[DFT (PBE)] D023-Ga3Zr (100) surface (space group No. 139), thickness t = 8.0 Å: E_surf = 1.3 J/m2
[MACE-MPA-0+D3(BJ) (machine-learned potential)] SnHf3O8 (space group No. 121) (remark: doubtful: the cell and its end members may not have kept one structure): ΔE_mix vs. P42/nmc HfO2 and P42/nmc SnO2 = 7.916 meV atom⁻¹
[optB86b-vdW] AgNO2 (space group No. 44), sheet, 2-layer stack: VBM depth below vacuum = 6.7 eV
[DFT (PBE)] HfZrNbTe6, Br substituting for Te (next to 1 Hf and 2 Zr) in a sheet, 1 in 18 (remark: doubtful: it includes the strain energy of another functional's geometry): substitution energy E_sub = -0.7 eV
[PBE+D3(BJ)] WMoS4 (space group Pm), sheet, 3 layers (remark: doubtful): VBM depth below vacuum = 5.3 eV
[PET-MAD-S 1.6 (machine-learned potential)] WC-type NbN (11-20) surface (space group No. 187), thickness t = 5.9 Å: E_surf = 3.2 J/m2
[DFT (PBE)] ordered Sc0.6In0.4N (space group No. 166), V_Sc^{0} (site 1 of 2), supercell size: 30 atoms (remark: doubtful: the moment doesn't fit the electron count, so bands are partly filled on this k-mesh): net spin magnetization integrated over the cell = 1.275 μ_B, largest single-site spin moment (m_max) = 0.199 μ_B
[MACE-MPA-0 (machine-learned potential)] ilmenite NbNaO3: formation energy = -2.6 eV atom⁻¹; vs experiment: NbNaO3 (Pbcm): formation enthalpy = -1315.9 kJ/mol, or -2.7277 eV/atom (298 K)
[MACE-MPA-0 (machine-learned potential)] CrSi (space group No. 198): V/N = 13 Å3/atom; vs experiment: volume = 12.33 Å³/atom (diffraction)
[HSE06@PBE] Sn2HfS5Se (space group No. 8), sheet, 2-layer stack: calculated direct band gap = 2.010 eV
[PET-OMat-S+D3(BJ) (machine-learned potential)] GaSBr (space group No. 59), sheet, 2-layer stack: cleavage energy = 0.3 J/m2
[vdW-DF-cx] Sn4CuAg11 (space group No. 42), Ga_Sn (site 1 of 2), 1 out of 8: DOS within ~0.4 eV of E_F = 0.278 states/eV per atom
[PBEsol0] BiSb3Se2Te4 (space group No. 8), Bi_Se^{0} (6-fold site), supercell size: 30 atoms (remark: doubtful): net spin magnetization integrated over the cell = 0.000 μ_B, largest single-site spin moment (m_max) = 0.000 μ_B
[DFT (PBEsol)] ordered Ge0.5Sn0.5O2 (space group No. 65): calculated band-gap energy = 1.0 eV
[DFT (PBE)] Zr2CN (space group R-3m), B substituting for C, 14.3% B: DOS within ~0.4 eV of E_F = 0.258 states/eV per atom
[DFT (PBEsol)] SnNi3 (space group No. 59): unit-cell parameter a = 4.206 Å, cell length b = 5.256 Å, c-axis length = 4.493 Å, density = 9.855 g/cm3, ⟨d_NN⟩ = 2.524 Å, shortest interatomic distance d_min = 2.501 Å